AlInN2 [R-3m] by PET-OMat-S (machine-learned potential) → minimum optical phonon frequency ω_min at the Γ point (imaginary modes negative) 175.1 1/cm
trigonal Sn3SeTe2 [P-3m1, trigonal], -1.5% (0001) biaxial strain by GGA-PBE (remark: without LO-TO splitting) → ω_max(Γ) 140 1/cm
SnGeSeTe [R3m] by HSE06 hybrid DFT → computed electronic band gap 0.77 eV
tetragonal Au2LiRb [P4/mmm, tetragonal], P = 4 GPa by BLYP → computed electronic band gap 0.00 eV
tetragonal Ta3Si5C8 [P-4, tetragonal] by DFT-LDA → average DOS within approximately ±0.4 eV of the Fermi level 0.367 states/eV per atom
orthorhombic Ti3SrBa2O9 [Amm2, orthorhombic], -1.6% (001) biaxial strain by rigid-ion Morse (force field) (remark: doubtful) → ΔE vs. the undeformed cell 7.222 meV per atom, half-trace of the in-plane stress tensor (compression negative) -5.902 GPa
orthorhombic CuAuNa2O4 [Amm2, orthorhombic] by GGA-PBEsol → formation enthalpy -0.88 eV atom⁻¹
rhombohedral Zn2AsBr [R3m, rhombohedral] by optB88-vdW → minimum optical phonon frequency ω_min at the Γ point (imaginary modes negative) 52.51 1/cm
monoclinic W2Ta2Ge3Si5 [Pm, monoclinic] by GGA-PBEsol → formation enthalpy -0.34 eV atom⁻¹
GaBP2 [R3m], +1% biaxial strain in the (0001) plane by r2SCAN meta-GGA → average volume per atom 16.3 Å³/atom
CdSe [P63/mmc] by r2SCAN meta-GGA → minimum optical phonon frequency ω_min at the Γ point (imaginary modes negative) 57.17 1/cm
rutile germanium(IV) oxide [P4_2/mnm, tetragonal], P = 4.5 GPa by GGA-PBE (remark: doubtful; without LO-TO splitting) → ω_max(Γ) 830 1/cm; vs measured: GeO2 (rutile-type, P42/mnm) at ambient pressure: highest zone-centre phonon = 873 cm⁻¹ (300 K, micro-Raman spectroscopy)
rock-salt hafnium(IV) carbide by SevenNet-l3i5 (machine-learned potential) → speed of sound (longitudinal, polycrystalline) 6.130 km s⁻¹, shear sound speed (polycrystalline) 3.712 km s⁻¹, Debye temperature (elastic) 525.2 K; vs measured: Debye temperature = 549 K (NaCl type, calorimetric)
monoclinic Zn4Cd2S3Te3 [Cm, monoclinic] by Stillinger-Weber (force field) → Voigt–Reuss–Hill shear modulus 30.27 GPa, polycrystalline Young's modulus (Hill) 79.47 GPa, Poisson's ratio from the Hill-averaged bulk and shear moduli 0.313, speed of sound (longitudinal, polycrystalline) 4.607 km s⁻¹, shear sound speed (polycrystalline) 2.405 km s⁻¹, Debye temperature (elastic) 272.1 K
wurtzite indium monoarsenide [P6_3mc, hexagonal] by GGA-PBE (remark: without LO-TO splitting) → ω_max(Γ) 201 1/cm; vs measured: InAs (P63mc): highest zone-centre phonon = 217.2 cm⁻¹ (nanostructure, 78 K, Raman scattering)
rhombohedral Ge5Sn [R32, rhombohedral] by GGA-PBEsol → formation enthalpy 0.25 eV atom⁻¹
Suzuki-type CdNa6Cl8 by HSE06@PBE → computed electronic band gap 5.40 eV
rhombohedral CaCN2 (calcium carbodiimide) [R-3m, rhombohedral], +1.2% uniaxial deformation along [11-20] by SCAN → electron band mass 0.59 mₑ
cubic lanthanum aluminium oxide [Pm-3m, cubic] by WC (remark: doubtful: it includes the strain energy of another functional's geometry) → formation enthalpy -3.40 eV atom⁻¹; vs measured: LaAlO3 (perovskite, R-3c): formation enthalpy = -1801.6 kJ/mol, or -3.7345 eV/atom (298 K)
WPt [P4/mmm], -1.5% uniaxial strain along [110] by GGA-PBE → average volume per atom 15.5 Å³/atom
triclinic SnLi4O4 [P-1, triclinic] by MACE-MPA-0 (machine-learned potential) → bulk modulus B 74 GPa
trigonal Ge3Si5 [P3m1, trigonal], -1.5% (0001) biaxial strain by PET-MAD-S 1.6 (machine-learned potential) → minimum optical phonon frequency ω_min at the Γ point (imaginary modes negative) 68.32 1/cm
tetragonal Al2NiNb [I-4m2, tetragonal], +3% (001) biaxial strain by MACE-MPA-0 (machine-learned potential) (remark: without LO-TO splitting) → ω_max(Γ) 314 1/cm
monoclinic Na2K2H4SeS3 [Cm, monoclinic], under +2.25% shear between [100] and [010] by DFT-LDA → hole conductivity effective mass (directional harmonic mean) 0.795 mₑ